Simulation summary

Calculations on cubic Zr3GeO8 in P-43m, no. 215 with r2SCAN meta-GGA yield a mean atomic volume of 11 A^3/atom. In experiments on Zr3GeO8 (I-42m), the volume is 10.91 Å³/atom (diffraction).

Calculations on IrPt2Al4 in C2/m with SG4 yield a mean atomic volume of 15 A^3/atom.

With HSE06 hybrid DFT, we obtain for Hg3ZnSeTe3 in Pmm2 a mean atomic volume of 32 A^3/atom.

Calculations on tetragonal Rb2WClI4Br in I4mm, no. 107 with r2SCAN meta-GGA yield a mean atomic volume of 38 A^3/atom.

Calculations on trigonal SrCaCu2As2 in P-3m1, no. 164 with HSE06 hybrid DFT yield a mean atomic volume of 21 A^3/atom.

Calculations on orthorhombic ZrSSe in Pmn2_1, no. 31 with rVV10 yield a mean atomic volume of 25 A^3/atom.

With HSE06+D3, we obtain for monoclinic Hf2ZrS2Se4 in C2/m, no. 12 a mean atomic volume of 25 A^3/atom.

With HSE06 hybrid DFT, we obtain for triclinic Ba2PN3 in P-1, no. 2 a mean atomic volume of 17 A^3/atom.

Calculations on orthorhombic platinum silicide with r2SCAN meta-GGA yield a mean atomic volume of 15 A^3/atom. Measurements on PtSi (Pnma) find a volume of 14.95 Å³/atom (diffraction).

With GGA-PBEsol, we obtain for orthorhombic RbNa2As in Pmmn, no. 59 a mean atomic volume of 31 A^3/atom.

Calculations on tetragonal Pd4AuZn5 in P4/mmm, no. 123 with GGA-PBEsol yield a mean atomic volume of 14 A^3/atom.

With PET-OMat-S (machine-learned potential), we obtain for tetragonal ZnLaSn in I4/mmm, no. 139 a mean atomic volume of 27 A^3/atom.

With GGA-PBEsol, we obtain for Rb3TiCl6 in R-3 a mean atomic volume of 31 A^3/atom.

Calculations on trigonal SrZn2F6 in P-31m, no. 162 with HSE06 hybrid DFT yield a mean atomic volume of 14 A^3/atom.

Calculations on orthorhombic NbMoIr3Co3 in Amm2, no. 38 with PET-OMat-S (machine-learned potential) yield a mean atomic volume of 14 A^3/atom.

Calculations on orthorhombic Rb2PdCl3I in Amm2, no. 38 with GGA-PBEsol yield a mean atomic volume of 34 A^3/atom.

Calculations on tetragonal HfTi2ZrO in P4/mmm, no. 123 with r2SCAN meta-GGA yield a mean atomic volume of 16 A^3/atom.

Calculations on orthorhombic NbV7Pd in Imm2, no. 44 with r2SCAN meta-GGA yield a mean atomic volume of 14 A^3/atom.

With r2SCAN meta-GGA, we obtain for KMgAsO4 in C2 a mean atomic volume of 18 A^3/atom.

With GGA-PBEsol, we obtain for orthorhombic Ir8AgPtCu2 in Imm2, no. 44 a mean atomic volume of 14 A^3/atom.

Calculations on Y2Ni3 in Cmce with r2SCAN+rVV10 yield a mean atomic volume of 17 A^3/atom.

With HSE06 hybrid DFT, we obtain for monoclinic CuAgAl2O4 in P2/m, no. 10 a mean atomic volume of 10 A^3/atom.

Calculations on monoclinic IrRuRh3Pt2 in Cm, no. 8 with PET-OMAD-S (machine-learned potential) yield a mean atomic volume of 14 A^3/atom.

Calculations on La2RuFeSi4 in Amm2 with GGA-PBEsol yield a mean atomic volume of 18 A^3/atom.

With HSE06 hybrid DFT, we obtain for monoclinic Al2S3 (aluminum sulfide) in Cm, no. 8 a mean atomic volume of 22 A^3/atom.

Calculations on trigonal Ti2PtSe6 in P-31m, no. 162 with vdW-DF2 yield a mean atomic volume of 25 A^3/atom.

With MACE-MPA-0 (machine-learned potential), we obtain for tetragonal Pt5Pd3 in P4/mmm, no. 123 a mean atomic volume of 16 A^3/atom.

With PET-OMAD-S (machine-learned potential), we obtain for tetragonal CdZn2STe2 in I-4m2, no. 119 a mean atomic volume of 27 A^3/atom.

With GGA-PBEsol, we obtain for Ca2FeN2 in C2/m (remark: not the ground state) a mean atomic volume of 15 A^3/atom.

Calculations on tetragonal Cs5AuBr4 in I4/mmm, no. 139 with MACE-MPA-0 (machine-learned potential) yield a mean atomic volume of 49 A^3/atom.

Calculations on hexagonal BeO (beryllium oxide) in P6_3/m, no. 176 with Tersoff (force field) yield a mean atomic volume of 9 A^3/atom. When BeO (P63mc) is measured, the volume is 6.90 Å³/atom (diffraction).

Calculations on orthorhombic YTiCu2Pd4 in Pmm2, no. 25 with HSE12s yield a mean atomic volume of 16 A^3/atom.